First-principles data

PBEsol gives NbVBr₆ (space group I4/mmm) a ΔE_f of -0.79 eV/atom.
HSE06 predicts that Rb₂MnCl₄ (space group I4/mmm) has a ΔE_f of -1.92 eV/atom.
optB86b-vdW predicts that Mg₂CdZn₃S₆ (space group P3m1) has a ΔE_f of -1.08 eV/atom.
PBEsol gives Ag₂AlBTe₂Se₂ (space group C2) a ΔE_f of -0.16 eV/atom.
r2SCAN+SOC gives HfTaIr₂ (space group Pm) a ΔE_f of -0.82 eV/atom.
RPA@r2SCAN gives Sc3MoRu2 (space group P4/mmm) a ΔE_f of -0.23 eV/atom.
optB88-vdW predicts that ordered PtSi₀.₇₅Ge₁.₂₅ (space group P4̄3m) has a ΔE_f of -0.24 eV/atom.
LDA predicts that Cu₃SbSe₄ (space group P4̄3m) has a ΔE_f of -0.15 eV/atom. Measurements on Cu3SbSe4 (I-42m) find a formation enthalpy of -178 kJ/mol (at 298 K, by electromotive force measurements).
PET-OMat-S (machine-learned potential) predicts that Ni2GaSi (space group P4/mmm) has a ΔE_f of -0.38 eV/atom.
r2SCAN predicts that LiSrCuF₆ (space group P312) has a ΔE_f of -2.90 eV/atom.
HSE06 gives GaAlInBP₄ (space group Pm) a ΔE_f of -0.27 eV/atom.
LDA predicts that ScInCl4Br2 (space group C2) has a ΔE_f of -1.76 eV/atom.
HSE06 gives CsY2TlTe4 (space group P-6m2) a ΔE_f of -1.44 eV/atom.
HSE06 gives Rb₃Bi₃Te₂SSe₃ (space group Cm) a ΔE_f of -0.76 eV/atom.
r2SCAN+rVV10 predicts that Zn8SeTe7 (space group P3m1) has a ΔE_f of -0.55 eV/atom.
r2SCAN+D3(BJ)-ATM predicts that SeO₂ (space group P4₁2₁2) (remark: doubtful: it includes the strain energy of another functional's geometry) has a ΔE_f of -0.67 eV/atom. Experiment gives SeO2 (tetragonal, P42/mbc) a formation enthalpy of -225.4 kJ/mol (298.15 K).